Q: What does r²SCAN give for orthorhombic Au₂GaAl₆ (Immm, orthorhombic)?
A: The Bader partial charge averaged over Au sites is -3.92 e, the Bader partial charge averaged over Ga sites is -2.61 e and the Bader partial charge averaged over Al sites is 1.74 e.

Task: estimate the r²SCAN result for monoclinic ordered NiGe₀.₂₅Si₀.₇₅ (P2₁/m, monoclinic).
Answer: bare conduction-electron plasma energy Ep 5.28 eV, smallest principal value of unscreened ħω_p 4.69 eV, lowest plasmon energy 20.50 eV, percentage of solar radiation absorbed by an opaque slab 46 %, visible light transmission (VLT) through a 10 nm film 21 % and width of the photon-energy range with hyperbolic dispersion 0.00 eV

Task: estimate the r²SCAN+rVV10 result for monoclinic RbFePuS₃ (P2₁/m, monoclinic).
Answer: Fe magnetic moment -3.23 μ_B and Pu magnetic moment 4.59 μ_B

Q: What does r²SCAN+rVV10 give for monoclinic Li₃Cr₂UTe₆ (C2/m, monoclinic)?
A: The Cr magnetic moment is 3.39 μ_B and the U magnetic moment is 2.48 μ_B.

Task: estimate the r²SCAN+rVV10 result for C14H18BrF2NO3 (P21).
Answer: nearest-neighbour H–N distance 1.02 Å, nearest-neighbour C–H distance 1.08 Å, nearest-neighbour C–O distance 1.23 Å, nearest-neighbour C–F distance 1.34 Å, nearest-neighbour spacing d(C–C) 1.38 Å and nearest-neighbour C–Br distance 1.89 Å

Q: What does HSE give for tetragonal Ba₃Sc₂H₂O₅ (I4/mmm, tetragonal)?
A: The calculated band gap is 4.96 eV.

Task: estimate the r²SCAN result for monoclinic PtCu₃Zn (C2/m, monoclinic).
Answer: cell volume per atom 12.7 Å³ per atom

Task: estimate the r²SCAN result for orthorhombic AgPO₃ (Pnma, orthorhombic).
Answer: cell volume per atom 13.9 Å³ per atom
When AgPO3 (P21/c) is measured, the volume is 13.24 Å³/atom (293 K, diffraction).

Q: What does r²SCAN give for rhombohedral LaY₃(BO₃)₄ (R32, rhombohedral)?
A: The energy separation between the two highest valence bands is 0.16 eV.

Task: estimate the r²SCAN result for orthorhombic Ni₂SnBi (Pmmn, orthorhombic).
Answer: n(Ni 3d) per atom summed over filled states 8.9, band center ε_3d − EF of occupied Ni states -1.97 eV, n(Sn 5s) per atom summed over filled states 1.5, band center ε_5s − EF of occupied Sn states -7.62 eV, n(Sn 5p) per atom summed over filled states 2.7 and band center ε_5p − EF of occupied Sn states -3.40 eV

Task: estimate the r²SCAN result for hexagonal Mg₂Ti₃O₈ (P6₃mc, hexagonal).
Answer: basal-plane hole effective mass 5.8 mₑ and hole effective mass along the c axis 6.8 mₑ

Task: estimate the r²SCAN+rVV10 result for tetragonal PdPtBi₄ (P4/mmm, tetragonal).
Answer: resistivity–mean free path product along the worst axis 15.8 ×10⁻¹⁶ Ω m²

Q: What does r²SCAN+U give for monoclinic YFeF₅ (C2/c, monoclinic)?
A: The elastic stiffness constant C44 is 34.4 GPa, the elastic stiffness constant C55 is 62.9 GPa, the elastic stiffness constant C66 is 18.3 GPa, the elastic stiffness constant C15 is 68.8 GPa, the elastic stiffness constant C25 is -20.4 GPa and the elastic stiffness constant C35 is -18.4 GPa.

Q: What does HSE give for Cs2CdNp2Se6 (C2/m)?
A: The calculated band gap is 2.23 eV.

Task: estimate the r²SCAN+U result for rhombohedral BaNiF₆ (R3̄m, rhombohedral).
Answer: rigidity modulus 25.2 GPa, elastic modulus 66.2 GPa, Poisson ratio (ν) 0.31, density 4.78 g/cc, bulk modulus under hydrostatic loading 58.5 GPa and AU 0.84

Task: estimate the r²SCAN result for Ca2LaAg2Sn2 (R-3m).
Answer: Im ε_inter at ħω = 3 eV 9.7 and Im ε_inter at ħω = 5 eV 6.2

Task: estimate the r²SCAN+rVV10 result for trigonal Bi₃SCl₇ (P3m1, trigonal).
Answer: energy separation between the two highest valence bands 0.04 eV

Task: estimate the r²SCAN result for the 155Gd Mössbauer parameters of orthorhombic GdNiAl₂ (Cmcm, orthorhombic).
Answer: Gd Mössbauer isomer shift with respect to a source in SmPd₃ 0.35 mm/s, quadrupole coupling eQV_zz at the Gd site -6.45 mm/s, Vzz at the Gd nucleus -14.6 ×10²¹ V/m² and gadolinium electric field gradient (EFG) asymmetry parameter 0.95

Task: estimate the r²SCAN result for tetragonal Mo₅GeB₂ (I4/mcm, tetragonal).
Answer: reflectance at 450 nm 46 %, reflectance at 550 nm 52 %, reflectance at 633 nm 59 % and reflectance at 650 nm 61 %

Q: What does r²SCAN+rVV10 give for orthorhombic Ca₃BiP (Pmmn, orthorhombic)?
A: The electron effective mass along a is 0.32 mₑ, the electron effective mass along the c axis is 0.50 mₑ and the electron m* (∥ b) is 0.95 mₑ.

Task: estimate the r²SCAN+rVV10 result for monoclinic C₁₀H₈CoN₁₄ (C2/c, monoclinic).
Answer: bulk modulus B0 24 GPa

Task: estimate the r²SCAN result for hexagonal Nb₂IrAl₃ (P6₃/mmc, hexagonal).
Answer: calculated SOC-corrected band gap 0.00 eV

Task: estimate the r²SCAN result for SmTiO3Cl (C2/m).
Answer: rigidity modulus 41.0 GPa, elastic modulus 108 GPa, Poisson ratio (ν) 0.31, density 5.02 g/cc, bulk modulus under hydrostatic loading 92.9 GPa and AU 0.40

Task: estimate the r²SCAN result for tetragonal NiPtCu (P4/nmm, tetragonal).
Answer: Im ε_inter at ħω = 3 eV 11 and Im ε_inter at ħω = 5 eV 5.4